Task: estimate the LDA result for Na6BiAs in P4/mmm, no. 123.
Answer: bulk modulus B_0 26 GPa

Q: What does PET-OMat-S (machine-learned potential) give for CsOs2S6 in Fd-3m, no. 227?
A: The bulk modulus B_0 is 63 GPa.

Q: What does PET-MAD-S 1.6 (machine-learned potential) give for CuBeN in P21/c, no. 14?
A: The bulk modulus B_0 is 145 GPa.

Experimentally, YAlO3 (Pnma) has a bulk modulus of 192 GPa (isothermal equation of state from diffraction to 8.8 GPa).
Q: What does PBEsol give for yttrium orthoaluminate in R3m, no. 160?
A: The bulk modulus B_0 is 182 GPa.

Task: estimate the SevenNet-0 (machine-learned potential) result for MgZnGe2O6 in R3, no. 146 (at the lattice parameters of MgZnSn2O6).
Answer: bulk modulus B_0 62 GPa

Task: estimate the SevenNet-0 (machine-learned potential) result for TiCrC2 in Fd-3m, no. 227.
Answer: bulk modulus B_0 270 GPa

Task: estimate the SevenNet-0 (machine-learned potential) result for BiSc6InN8 in C2/m.
Answer: bulk modulus B_0 206 GPa

Task: estimate the PBEsol result for PbAs2O6 in P-31m.
Answer: bulk modulus B_0 124 GPa

Task: estimate the Stillinger-Weber (force field) result for Cd2Zn2S3Se in P3m1, no. 156.
Answer: bulk modulus B_0 74 GPa

Task: estimate the MACE-MPA-0 (machine-learned potential) result for MnSe in Fm-3m (remark: not the ground state).
Answer: bulk modulus B_0 58 GPa

Task: estimate the SevenNet-l3i5 (machine-learned potential) result for Ni2AuCuSn4 in P2/m, no. 10.
Answer: bulk modulus B_0 89 GPa

Q: What does rigid-ion Morse (force field) give for Ba2ZrSnO6 in P4/mmm, no. 123?
A: The bulk modulus B_0 is 166 GPa.

Q: What does PET-MAD-S 1.6 (machine-learned potential) give for SnGe2C3 in Imm2, no. 44?
A: The bulk modulus B_0 is 163 GPa.

Q: What does PET-OMat-S (machine-learned potential) give for In2AlAs3 in I-4m2?
A: The bulk modulus B_0 is 54 GPa.

Q: What does r2SCAN+D3(BJ) give for InGaAlSb3 in P3m1?
A: The bulk modulus B_0 is 52 GPa.

Task: estimate the PBEsol result for Re2Si in I4/mmm, no. 139.
Answer: bulk modulus B_0 341 GPa

Task: estimate the MACE-MPA-0 (machine-learned potential) result for ScTaPd2Ga2 in Pmc21, no. 26.
Answer: bulk modulus B_0 136 GPa

Task: estimate the PBEsol result for calcium hydride in Fm-3m, no. 225.
Answer: bulk modulus B_0 46 GPa

Task: estimate the PBE result for Cu3Au-type ScIr3.
Answer: bulk modulus B_0 245 GPa

Task: estimate the r2SCAN result for Lu2CuGa8 in P4/mmm, no. 123.
Answer: bulk modulus B_0 80 GPa

Q: What does SevenNet-l3i5+D3(BJ) (machine-learned potential) give for MgNiTi2O6 in R3, no. 146?
A: The bulk modulus B_0 is 172 GPa.

Experimentally, MoB2 (R-3m) has a bulk modulus of 314 GPa (powder, synchrotron XRD in diamond anvil cell to 24.1 GPa).
Task: estimate the r2SCAN+rVV10 result for molybdenum diboride in P63/mmc, no. 194.
Answer: bulk modulus B_0 316 GPa

Task: estimate the PET-OMat-S (machine-learned potential) result for Sn4Si in R-3m.
Answer: bulk modulus B_0 39 GPa

Q: What does MACE-MPA-0 (machine-learned potential) give for Zn4Bi3Sb in P-6m2?
A: The bulk modulus B_0 is 50 GPa.

Task: estimate the PBEsol result for spinel ZnSc2O4.
Answer: bulk modulus B_0 162 GPa

Q: What does PET-OMat-S (machine-learned potential) give for MnCo4Ni3 in P-4m2?
A: The bulk modulus B_0 is 164 GPa.

Q: What does PET-MAD-S 1.6 (machine-learned potential) give for In4P2AsSb in Cm?
A: The bulk modulus B_0 is 56 GPa.

Task: estimate the MACE-MPA-0 (machine-learned potential) result for NiFe2Co in I4/mmm, no. 139.
Answer: bulk modulus B_0 150 GPa

Task: estimate the PBE result for TaCo2Al in P4/mmm.
Answer: bulk modulus B_0 200 GPa

Measurements on Cu (Fm-3m) find a bulk modulus of 135.3 GPa (single crystal, from literature single-crystal elastic constants).
Q: What does PBE give for face-centered cubic copper?
A: The bulk modulus B_0 is 140 GPa.

Q: What does PBE+D3(BJ) give for Al2PBr in R3m?
A: The bulk modulus B_0 is 26 GPa.

Q: What does GFN1-xTB (tight binding) give for Al4PAs3 in Pm, no. 6?
A: The bulk modulus B_0 is 68 GPa.